Calculated properties

* S18Cl2 (C2): r²SCAN+D4 lattice energy 187.9 kJ mol⁻¹
* monoclinic NiMn2F6 (P2/m): r²SCAN+U site magnetic moment (max.) 4.26 Bohr magnetons, magnetic polarization J 0.84 T, energy of the lowest non-ferromagnetic order relative to the ferromagnetic state -23 meV per magnetic atom
* SrGa2As2 (P2/m): r2SCAN magnetic moment 0.00 μB/atom
* tetragonal Hf3Ni4Sb4 (I-42m): r2SCAN magnetic moment 0.00 μB/atom
* hexagonal Hf6NiTe2 (P-62m): r2SCAN E_form -0.50 eV/atom
* tetragonal Rb2NaHoF6 (I4/m): r2SCAN E_form -3.61 eV/atom
* CsAgFeF6 (P41): r²SCAN+rVV10 site magnetic moment (max.) 3.90 Bohr magnetons, magnetic polarization J 0.00 T, energy of the lowest non-ferromagnetic order relative to the ferromagnetic state -27 meV per magnetic atom
* monoclinic KNaTiO3 (C2/c): HSE06 E_form -2.54 eV/atom
* La3BiSe3 (R3c): HSE06 calculated Eg^dir 0.85 eV
* Li8V2O9 (P-1): r2SCAN density 2.54 g/cc, decomposition energy ΔEd (compound minus competing phases) 57 meV atom⁻¹, atomisation energy per atom 4.91 eV/atom
* tetragonal GdBeSi (I41md): r2SCAN magnetic moment 2.53 μB/atom
* tetragonal HoRh2Si2 (I4/mmm): r2SCAN (remark: 4f moments left out) magnetic moment 0.00 μB/atom
* rhombohedral LiReO4 (R-3): r²SCAN+rVV10 density 4.15 g/cc, decomposition energy ΔEd (compound minus competing phases) 45 meV atom⁻¹, atomisation energy per atom 5.45 eV/atom; vs expt.: LiReO4 (P-1): density = 4.81 g/cm³
* TiOSe (R-3m): r²SCAN+rVV10 density 5.13 g/cc, decomposition energy ΔEd (compound minus competing phases) 68 meV atom⁻¹, atomisation energy per atom 5.76 eV/atom
* cubic CoRhPd6 (Fm-3m): r2SCAN calculated band gap Eg 0.00 eV
* rhombohedral Ba3Tm2O6 (R-3m): HSE06 (remark: 4f levels left out) calculated band gap Eg 4.06 eV
* ErTmN2 (R-3m): r²SCAN+rVV10 average volume per atom 13.8 Å^3/atom
* orthorhombic ordered CsTe0.5S1.5 (Pnma): r²SCANh magnetic moment 0.00 μB/atom
* tetragonal Ba2ZrO4 (I4/mmm): r²SCAN+rVV10 density 6.04 g/cc, decomposition energy ΔEd (compound minus competing phases) 27 meV atom⁻¹, atomisation energy per atom 6.54 eV/atom
* trigonal MnFeGa (P-3m1): PBE site magnetic moment (max.) 2.87 Bohr magnetons, magnetic polarization J 0.12 T, magnitude of the spin polarization at the Fermi level 27 %, energy of the lowest non-ferromagnetic order relative to the ferromagnetic state -118 meV per magnetic atom
* monoclinic Tl2Hg5Te6 (C2/c): a Pourbaix diagram (r²SCAN, with tabulated energies of ions and oxides) maximum fraction of atoms other than O and H dissolved or released as gas at pH 7 between −0.7 and 0.7 V 62 %, volume ratio of oxygen-containing solid products to the parent phase at its least stable potential between −0.7 and 0.7 V at pH 7 0.0, maximum aqueous decomposition free energy ΔG_pbx between −0.7 and 0.7 V at pH 7 0.41 eV/atom
* Ag5Te2S (Fmmm): PBE E_form -0.03 eV/atom
* triclinic Si4ONH13 (P1): r²SCAN+D4 E_form -0.31 eV/atom
* hexagonal NaBeN (P63/mmc): r2SCAN ion-clamped dielectric constant (r²SCAN) 4.22